Mn3Ge (space group Pm-3m, no. 221) | PBEsol | cell volume per atom: 11.6 Å3/atom
Nb5C2(001) surface (space group C2/c, no. 15), 13.6 Å film | r2SCAN+SOC | E_vac − EF: 3.41 eV
InSbTe2 (space group R-3m) | r2SCAN | E_form: -0.20 eV per atom
V4W3Cr (space group P4/mmm) | PBEsol | mean density of states in a window of roughly ±0.4 eV centred on EF: 0.899 states/eV per atom
CaLaPd4Ga2, thin (11-20)-oriented layer, about 9 Å thick, with Ba for the outermost Ca | HSE06 | theoretical bandgap energy: 0.00 eV
MgScCu4 (space group F-43m, no. 216) | PET-MAD-S 1.6 (machine-learned potential) | K0: 92 GPa
TaRu3 (space group P6_3/mmc, no. 194), neutral Ta vacancy (V_Ta), 24-atom cell, Ru-rich | optB88-vdW (remark: doubtful: it includes the strain energy of another functional's geometry) | ΔEf: 2.53 eV
In2Ga2BAs5(100) surface (space group I-4m2, no. 119), 7.9 Å film | HISS | E_vac − E_VBM: 5.10 eV
Pd4Au (space group Immm, no. 71), neutral Pd vacancy (V_Pd) (next to 1 Au and 11 Pd), 35-atom cell, Pd-rich | r2SCAN | ΔEf: 1.25 eV
ZrNi4P2 (space group P4_2/mnm, no. 136) | BEEF-vdW | mean density of states in a window of roughly ±0.4 eV centred on EF: 0.711 states/eV per atom
FeCo3Pt (space group P2_1/m, no. 11) | PBEsol | mean density of states in a window of roughly ±0.2 eV centred on EF: 0.971 states/eV per atom | spin polarization ratio near the Fermi energy: -56.69 % | largest atomic spin magnetic moment: 2.622 μ_B
Li2Ti6O13 (space group C2/m) | r2SCAN | a: 15.38 angstrom | lattice constant b: 3.744 angstrom | cell length c: 9.163 angstrom; vs measured: a = 15.306, b = 3.747, c = 9.14 Å (powder, on the paper's own axes)
cubic PdSe2, Ni dopant on a Pd site (Ni_Pd), 1 in 8 | optB88-vdW (remark: doubtful: it includes the strain energy of another functional's geometry) | ΔE_sub: 0.06 eV
ZrTiAg(101) surface (space group P4/nmm, no. 129), 9.7 Å film | r2SCAN+D3(BJ)-ATM | mean density of states in a window of roughly ±0.2 eV centred on EF: 1.173 states/eV per atom
NdRu2Ge2(100) surface (space group I4/mmm, no. 139), 6.3 Å film | r2SCAN+rVV10 | E_vac − EF: 4.28 eV
ordered Cs0.5Rb0.5Ag3Te2 (space group C2/m, no. 12) | MACE-MPA-0 (machine-learned potential) | shear modulus (VRH average): 6.36 GPa | VRH Young's modulus: 16.20 GPa | ν (Hill average): 0.275 | polycrystalline P-wave velocity: 2.054 km s⁻¹ | aggregate shear-wave velocity VS: 1.145 km s⁻¹ | Debye temperature ΘD from the average sound velocity: 111.7 K
La7Ir3 (space group P6_3mc, no. 186) | r2SCAN | a: 10.15 angstrom | cell length c: 6.620 angstrom; vs measured: a = 10.235, c = 6.473 Å (D10_2)
Co11Pb5 (space group Pm-3m) | r2SCAN | cell volume per atom: 14.9 Å3/atom
Cd2MnHgTe4 (space group Pmm2), Fe substituting for Mn, 1 in 4 | r2SCAN+rVV10 | ΔE_sub: 1.37 eV
Cs3H2F(110) surface (space group I4/mmm, no. 139), 12.2 Å film | HSE06 | theoretical minimum direct band gap: 3.523 eV
K2Li2ThS4(010) surface (space group C2/m, no. 12), 6.2 Å film | PBEsol | theoretical minimum direct band gap: 1.377 eV
Pt2AgAuGa4 (space group Pm) | SevenNet-l3i5 (machine-learned potential) | shear modulus (VRH average): 20.03 GPa | VRH Young's modulus: 56.10 GPa | highest phonon frequency at q = 0 for the cell used in the calculation: 206.1 cm-1 | PtAuGa2–PtAgGa2 mixing energy (Pmc21 endmembers as reference): -3.102 meV atom⁻¹ | ν (Hill average): 0.401 | polycrystalline P-wave velocity: 3.250 km s⁻¹
Ag5InSn (space group P4/mmm), Ga substituting for Sn, 1 in 4 | HSE06 (remark: doubtful) | ΔE_sub: 0.07 eV
TiTaNbIr (space group F-43m, no. 216), neutral Ti vacancy (V_Ti), 32-atom cell, from the pure elements | SevenNet-0 (machine-learned potential) | ΔEf: 1.35 eV